* LaNiAs in P6_3/mmc: HSE06 volume 20.3 Å³/atom
* yttrium orthoaluminate in Pnma, (001) biaxial strain, ε = -2.4%: mBEEF volume 9.9 Å³/atom [measured: unstrained YAlO3 (P63/mmc): volume 12.34 Å³/atom (diffraction)]